crystal	space group	functional	volume [Å³ per atom]	observed
HfIr	P21/m	DFT-r2SCAN	17.6	-
mercury oxide	P3112	r2SCAN+D4	17.1	HgO (Imm2): volume = 16.13 Å³/atom (diffraction)
As3Cs3Ni2O10	P1	r2SCAN+U	18.4	-
tetragonal molybdenum(IV) oxide	-	r2SCAN+U+rVV10	11.5	volume = 11.02 Å³/atom (diffraction)
F4SrTh	I4/mcm	DFT-r2SCAN	16.9	-
sodium hexafluorobismuthate	R-3	DFT-r2SCAN	15.7	volume = 16.36 Å³/atom (diffraction)
strontium disilicide	P6/mmm	DFT-r2SCAN	22.8	SrSi2 (P4332): volume = 23.04 Å³/atom (diffraction)
CsBr	F-43m	r2SCAN+rVV10	65.9	-
cubic perovskite barium titanium oxide	-	DFT-PBE	13.0	volume = 12.86 Å³/atom (diffraction)
AgCsSe	P4/nmm	DFT-r2SCAN	30.9	-
BaFInO2	P-6m2	DFT-r2SCAN	18.7	-
InLiSn5	I-4m2	DFT-r2SCAN	31.2	-